Simulation summary

Compound & Symmetry & Functional & Shear modulus [GPa] & Young's modulus [GPa] & observed \\
\hline
SrCa2Al6C6 & P-3m1 & DFT-r2SCAN & 114 & 264 & - \\
Ga$_{13}$Co$_{3}$Cs$_{2}$ & Pmma & r2SCAN+rVV10 & 33 & 83 & - \\
CdGa2Al2SiSb6 & I-42d & r2SCAN+rVV10 & 31 & 78 & - \\
Ac$_{3}$GeS$_{2}$ & Pmma & DFT-r2SCAN & 37 & 94 & - \\
Ru$_{6}$Sc$_{8}$SrBaSb$_{2}$ & P4mm & DFT-r2SCAN & 37 & 94 & - \\
chalcopyrite lithium indium telluride & - & DFT-r2SCAN & 12 & 31 & - \\
Zn$_{2}$CdMgTe$_{4}$ & I$\bar{4}$2m & r2SCAN+rVV10 & 18 & 47 & - \\
CdNdBaPSe$_{2}$ & Cmcm & DFT-r2SCAN & 24 & 62 & - \\
LuPa3N4 & Cmmm & DFT-r2SCAN & 109 & 281 & - \\
vanadium dioxide & Pbca & DFT-r2SCAN & 81 & 208 & - \\
Co$_{3}$CsS$_{4}$ & P6/mmm & DFT-r2SCAN & 9 & 24 & - \\
zirconium silicon sulfide & P4/nmm & DFT-r2SCAN & 94 & 228 & - \\
TiCuGe & P4/nmm & DFT-r2SCAN & 76 & 195 & - \\
Ti$_{3}$CaO$_{7}$ & P2$_{1}$/m & DFT-r2SCAN & 63 & 167 & - \\
GeNb$_{5}$WSeS$_{6}$ & Pm & DFT-r2SCAN & 48 & 122 & - \\
TaSe & R$\bar{3}$m & r2SCAN+D4 & 24 & 63 & - \\
Mo$_{2}$Sb$_{2}$O$_{11}$ & P$\bar{1}$ & DFT-r2SCAN & 69 & 161 & - \\
ZrNi5 & P63mc & DFT-r2SCAN & 88 & 229 & ZrNi5 (F-43m): Young's modulus 250.2 GPa (polycrystal, film, nanoindentation) \\
PbTcO3 & Imma & DFT-r2SCAN & 65 & 176 & - \\
Sn$_{3}$In$_{4}$Ni$_{7}$ & P6/m & DFT-r2SCAN & 53 & 138 & - \\
Ti10Mo6N15 & P4/mmm & DFT-r2SCAN & 177 & 446 & - \\
TaMgF$_{7}$ & Imma & r2SCAN+rVV10 & 19 & 45 & - \\
FeLi$_{3}$O$_{4}$ & P2/c & r2SCAN+U & 77 & 184 & - \\
RuZn$_{8}$Mg$_{31}$O$_{40}$ & P4/mmm & DFT-r2SCAN & 120 & 293 & - \\
LiCuAl & Imma & DFT-r2SCAN & 49 & 120 & - \\
PdSiSe$_{3}$ & Pnnm & r2SCAN+rVV10 & 17 & 45 & - \\
SnIrTa & F$\bar{4}$3m & DFT-r2SCAN & 84 & 220 & - \\
NiThO & Cmcm & DFT-PBEsol & 39 & 106 & - \\
LiCuAl2 & Fm-3m & DFT-r2SCAN & 50 & 126 & - \\
Ru$_{2}$Ca$_{9}$O$_{9}$ & I4/mmm & DFT-r2SCAN & 81 & 199 & - \\
Al$_{22}$Zn$_{7}$O$_{40}$ & P1 & DFT-r2SCAN & 109 & 279 & - \\
TaMnMg$_{4}$N$_{6}$ & C2 & DFT-r2SCAN & 130 & 317 & - \\